Computed values

compound	symmetry	case	method	remark	result	measured
Sc-Fe-Rh compound Sc4FeRh3	I4/mmm, tetragonal	-	DFT (PBEsol)	-	N(E) within ~0.4 eV of EF 0.524 states/eV per atom	-
HfTi2SiC4	P3m1	In substituting for Ti (site 1 of 2), 1 in 8	DFT (PBEsol)	-	substitutional energy 3.77 eV	-
Be3Zn3SeTe5	P3m1	B substituting for Be (site 1 of 3), 1 in 9	DFT (r2SCAN)	doubtful	total spin magnetic moment of the cell 0.249 μ_B; maximum local spin moment 0.058 μ_B	-
MgNi2IrO6	R3	Co substituting for Ni (site 1 of 2), 1 in 8	DFT (r2SCAN)	doubtful	lattice parameter a 5.014 angstrom; unit-cell edge length c 13.64 angstrom; mean distance between the dopant and its 6 nearest neighbours 1.929 angstrom; volume change per atom -0.286 %	-
Ti-Cu-Al compound Ti3CuAl2	P2/m, monoclinic	(001) surface, 13.7 Å film	DFT (PBEsol)	-	calculated energy band gap 0.00 eV	-
Y6SiTe3S2	C2/m, monoclinic	neutral yttrium vacancy (V_Y) (site 2 of 2), 36-atom cell, from the pure elements	rev-vdW-DF2	doubtful: it includes the strain energy of another functional's geometry	E_form 2.26 eV	-
RbScGeBr6	P312, trigonal	(11-20) surface, 7.0 Å film	DFT (r2SCAN)	-	IP 6.79 eV	-
M-yttrium orthotantalate	C2/c, monoclinic	manganese incorporated on the tantalum sublattice (Mn_Ta), 1 in 4	DD-RSH-CAM	-	calculated largest energy gap near the Fermi level 3.468 eV; calculated gap between the highest occupied and lowest unoccupied levels 3.468 eV; total spin magnetic moment of the cell 2 μ_B; maximum local spin moment 2.912 μ_B	undoped YTaO4 (C2/c): band gap = 5.0 eV (transmittance)